Crystal  Space group  Case  Functional  Remark  Result  measured
3C-carborundum  F-43m, no. 216  -  PET-OMat-S (machine-learned potential)  -  mean κ_lat (T = 300 K) 426.5 W/m·K; mean κ_lat of the monoisotopic crystal at room temperature 495.6 W/m·K  thermal conductivity 490 W/(m K) (β (3C), single crystal, 300 K)
LaScO3 (lanthanum scandium oxide)  P-6m2, no. 187  at 1.5 GPa  PET-OMAD-S (machine-learned potential)  -  mean κ_lat (T = 300 K) 10.18 W/m·K; κph(300 K) perpendicular to the c axis 7.210 W/m·K; lattice thermal conductivity in the c direction at room temperature 16.12 W/m·K; mean κ_lat of the monoisotopic crystal at room temperature 10.19 W/m·K  -
antifluorite lithia  -  sheared by +2.25% between the [001] and [110] axes  GGA-PBEsol  doubtful  mean κ_lat (T = 300 K) 19.03 W/m·K; mean κ_lat of the monoisotopic crystal at room temperature 19.58 W/m·K  -
zinc-blende ZnS  F-43m, no. 216  -  PET-OMAD-S+D3(BJ) (machine-learned potential)  -  mean κ_lat (T = 300 K) 45.56 W/m·K; mean κ_lat of the monoisotopic crystal at room temperature 54.38 W/m·K  thermal conductivity 27 W/(m K) (300 K)
KZnSb  P-6m2  -  PET-MAD-S 1.6 (machine-learned potential)  -  mean κ_lat (T = 300 K) 4.290 W/m·K; κph(300 K) perpendicular to the c axis 5.801 W/m·K; lattice thermal conductivity in the c direction at room temperature 1.266 W/m·K; mean κ_lat of the monoisotopic crystal at room temperature 4.387 W/m·K  -
C  Fd-3m  +1.6% biaxial strain in the (001) plane  PET-OMat-S (machine-learned potential)  -  mean κ_lat (T = 300 K) 1896 W/m·K; κph(300 K) perpendicular to the c axis 1906 W/m·K; lattice thermal conductivity in the c direction at room temperature 1877 W/m·K; mean κ_lat of the monoisotopic crystal at room temperature 2698 W/m·K  unstrained C (Fd-3m): thermal conductivity 2200 W/(m K) (300 K); unstrained C (diamond, Fd-3m): thermal conductivity 2000 W/(m K), thermal conductivity 2000 W/(m K) (type I)
strontium zinc nitride Sr2ZnN2  I4/mmm, no. 139  -  PET-OMAD-S (machine-learned potential)  -  mean κ_lat (T = 300 K) 5.188 W/m·K; κph(300 K) perpendicular to the c axis 4.551 W/m·K; lattice thermal conductivity in the c direction at room temperature 6.462 W/m·K; mean κ_lat of the monoisotopic crystal at room temperature 5.298 W/m·K  -
2H-silver indium oxide  P63/mmc, no. 194  -  PET-OMat-S+D3(BJ) (machine-learned potential)  -  mean κ_lat (T = 300 K) 16.03 W/m·K; κph(300 K) perpendicular to the c axis 16.41 W/m·K; lattice thermal conductivity in the c direction at room temperature 15.26 W/m·K; mean κ_lat of the monoisotopic crystal at room temperature 16.10 W/m·K  -
cesium sodium sulfide CsNaS  P4/nmm, no. 129  at 1.5 GPa  PET-MAD-S 1.6 (machine-learned potential)  -  mean κ_lat (T = 300 K) 2.279 W/m·K; κph(300 K) perpendicular to the c axis 2.436 W/m·K; lattice thermal conductivity in the c direction at room temperature 1.965 W/m·K; mean κ_lat of the monoisotopic crystal at room temperature 2.282 W/m·K  -
ordered Mg0.5Hg0.5S  P-4m2, no. 115  -  PET-OMat-S (machine-learned potential)  doubtful  mean κ_lat (T = 300 K) 2.568 W/m·K; κph(300 K) perpendicular to the c axis 3.179 W/m·K; lattice thermal conductivity in the c direction at room temperature 1.345 W/m·K; mean κ_lat of the monoisotopic crystal at room temperature 2.605 W/m·K  -
Sr2NBr (strontium nitride bromide)  R-3m, no. 166  -  PET-MAD-S 1.6 (machine-learned potential)  -  mean κ_lat (T = 300 K) 3.453 W/m·K; κph(300 K) perpendicular to the c axis 4.054 W/m·K; lattice thermal conductivity in the c direction at room temperature 2.251 W/m·K; mean κ_lat of the monoisotopic crystal at room temperature 3.483 W/m·K  -
ordered Mg0.75Zn0.25O  Pm-3m, no. 221  -  GGA-PBEsol  -  mean κ_lat (T = 300 K) 21.28 W/m·K; mean κ_lat of the monoisotopic crystal at room temperature 22.12 W/m·K  -